crystal & space group & system & theory & result & lab value \\
\hline
Pt$_{3}$Se$_{2}$Te$_{4}$ & No. 8 & Bi-for-Te substitution (site 1 of 4), x_Bi = 4.17% & DFT-PBE & DOS near E$_{F}$ (about ±0.4 eV) 0.333 states/eV per atom & - \\
BaBiO$_{2}$Cl & No. 63 & - & DFT (LDA) & a-axis lattice constant 5.782 angstrom; b-axis lattice constant 12.55 angstrom; c lattice constant 5.628 angstrom; density 6.728 g/cm^3; avg. NN distance r$_{NN}$ 2.470 angstrom; smallest interatomic separation 2.176 angstrom & a = 5.88, b = 12.945, c = 5.677 Å (single crystal, single-crystal X-ray diffraction, on the paper's own axes) \\